Calculated properties

Sc<sub>2</sub>BC<sub>2</sub> [I4/mmm, tetragonal] was studied in LDA, where its volume equals 11.2 Å³ per atom.
Within MACE-MPA-0 (machine-learned potential), Sn<sub>5</sub>GeC<sub>4</sub> [Cm, monoclinic] (remark: without LO-TO splitting) is found to have a top optical phonon of 496 cm⁻¹.
Within r²SCAN, HfZr<sub>3</sub>CN<sub>2</sub> [Imm2, orthorhombic] is found to have a volume of 14.0 Å³ per atom.
TeP2O6F2 [P-3] was studied in r2SCAN+D3(BJ), where its energy of formation equals -2.12 eV per atom.
Mo<sub>2</sub>FeTe<sub>4</sub> [P-1, triclinic] was studied in HSE, where its computed smallest direct gap equals 0.591 eV.
Within mTASK, Mg<sub>2</sub>SnSiAs<sub>4</sub> [I-4, tetragonal] (biaxially strained by +2% in the (100) plane) is found to have a median energy of the optical transitions of 5.342 eV.
Within GGA-PBEsol, Sc<sub>4</sub>GaC<sub>2</sub>Bi [P-6m2, hexagonal] is found to have a computed band gap of 0.00 eV.
C2F6Br5SeTa [Cmc21] was studied in r2SCAN+D3(BJ), where its volume equals 23.6 Å³ per atom.
Within PBEsol+DMFT, CrAu<sub>7</sub> [P4/mmm, tetragonal] is found to have a largest lasting moment of a d shell in the paramagnet of 4.441 μB and a largest instantaneous moment of a d shell of 4.507 μB.
Within OFR2, UCo<sub>2</sub>Ge<sub>2</sub> [I4/mmm, tetragonal] (biaxially strained by +0.8% in the (001) plane) (remark: doubtful: the run may have ended in a false, metastable or unconverged electronic or spin state) is found to have a density of states within about 0.2 eV of the Fermi level of 0.836 states/eV per atom, a spin polarisation near the Fermi level of 14.21 % and a largest spin moment on one atom of 1.966 μB.
CaCo<sub>2</sub>Pb<sub>2</sub> [I4/mmm, tetragonal] was studied in GGA-PBEsol (remark: without LO-TO splitting), where its top optical phonon equals 224 cm⁻¹.
Within vdW-DF2, MoTi3NiSi7 [Pmm2] (remark: doubtful: it includes the strain energy of another functional's geometry) is found to have an energy of formation of 0.12 eV per atom.
CsAgPtF<sub>6</sub> [P312, trigonal] was studied in PET-MAD-S 1.6 (machine-learned potential), where its elastic constant C11 equals 33.79 GPa, its elastic constant C12 equals 31.25 GPa, its elastic constant C13 equals 17.35 GPa, its elastic constant C33 equals 27.02 GPa and its elastic constant C44 equals 9.48 GPa.
Sr<sub>2</sub>Rh<sub>2</sub>GeSi [P4mm, tetragonal] was studied in AM05, where its density of states within about 0.2 eV of the Fermi level equals 0.517 states/eV per atom.
Within GAM, SrNiMnGe<sub>2</sub> [I-4m2, tetragonal] (ε<sub>biax</sub> = -1.5% in the (110) plane, all other strains zero) is found to have a density of states within about 0.2 eV of the Fermi level of 0.508 states/eV per atom, a spin polarisation near the Fermi level of 20.28 % and a largest spin moment on one atom of 3.628 μB.
Within HSE06+BSE, wolframite-type NiMoO<sub>4</sub> (pressure: 20 GPa) is found to have a binding energy of the lowest direct exciton of 1.117 eV.
MgCoPI [Pmm2, orthorhombic] was studied in GGA-PBEsol (remark: doubtful: it relaxed to a cell whose proportions differ from the given one's by over 8%), where its density of states within about 0.2 eV of the Fermi level equals 0.662 states/eV per atom, its mean Fermi velocity equals 3.454 10⁵ m/s, its spin polarisation near the Fermi level equals -14.18 % and its largest spin moment on one atom equals 1.275 μB.
NbVNi<sub>12</sub>In<sub>2</sub> [I4/mmm, tetragonal] was studied in r²SCAN, where its density of states within about 0.4 eV of the Fermi level equals 0.547 states/eV per atom.
Within GGA-PBEsol, V<sub>2</sub>MoSi [Ama2, orthorhombic] is found to have an energy of formation of -0.54 eV per atom.
Within HSE, HfTiNbSn [P4mm, tetragonal] is found to have a density of states within about 0.2 eV of the Fermi level of 0.453 states/eV per atom, a mean Fermi velocity of 5.083 10⁵ m/s, a shear modulus (Hill average) of 58.16 GPa, a Young's modulus (Hill average) of 152.1 GPa, an elastic constant C11 of 180.5 GPa and an elastic constant C12 of 119.7 GPa.
Within PET-OMat-S (machine-learned potential), MoCo<sub>2</sub> [I4<sub>1</sub>/amd, tetragonal] is found to have a shear modulus (Hill average) of 102.3 GPa, a Young's modulus (Hill average) of 266.2 GPa, an elastic constant C11 of 312.2 GPa, an elastic constant C12 of 180.0 GPa, an elastic constant C13 of 175.9 GPa and an elastic constant C33 of 316.5 GPa.
ZnCrF6 [R-3] was studied in PET-OMat-S (machine-learned potential), where its volume equals 13.2 Å³ per atom.
Within AM05, Pb<sub>3</sub>Zn<sub>3</sub>Se<sub>4</sub>Te<sub>2</sub> [P3m1, trigonal] is found to have a volume of 32.7 Å³ per atom.
L12 LaPd3 [Pm-3m] was studied in LDA+SOC, where its density of states within about 0.2 eV of the Fermi level equals 0.250 states/eV per atom and its mean Fermi velocity equals 7.276 10⁵ m/s.
Within GGA-PBEsol, SiO<sub>2</sub> [Ia-3d, cubic] (biaxially strained by -0.75% in the (111) plane) is found to have an energy relative to the unstrained cell of 0.614 meV/atom and a mean in-plane stress, positive in tension of -0.709 GPa.
Within mBJ, Li<sub>2</sub>HgSiS<sub>3</sub>Se [Cc, monoclinic] (remark: doubtful) is found to have a hole mass (harmonic mean over directions) of 0.868 m_e.
Pt7In3 [C2/m] (at 5 GPa) was studied in r²SCAN, where its volume equals 16.2 Å³ per atom.
Within PET-OMat-S (machine-learned potential), Mn2FeCoNi2 [P3m1] is found to have a volume of 11.7 Å³ per atom.
Within HSEsol, Mn<sub>6</sub>GaGe [P4/mmm, tetragonal] (biaxially strained by +2% in the (100) plane) (remark: doubtful) is found to have a volume of 15.9 Å³ per atom.
Within r²SCAN, Cr<sub>2</sub>TiTaN<sub>4</sub> [Cm, monoclinic] is found to have an energy of formation of -1.15 eV per atom.
Experiment gives Cs2PtCl6 (Fm-3m) a refractive index of 1.757 (on a powder). vacancy-ordered double perovskite Cs2PtCl6 was studied in LDA, where its mean electronic relative permittivity equals 3.297, its long-wavelength refractive index (mean over directions) equals 1.816 and its birefringence (extraordinary less ordinary index) equals 0.000.
Experiment gives unstrained C6H8B2O4 (P-1) a volume of 9.30 Å³/atom (293 K, diffraction). C<sub>6</sub>H<sub>8</sub>B<sub>2</sub>O<sub>4</sub> [P-1, triclinic] (biaxially strained by -1.2% in the (010) plane) was studied in PET-MAD-S 1.6+D3(BJ) (machine-learned potential), where its volume equals 8.7 Å³ per atom.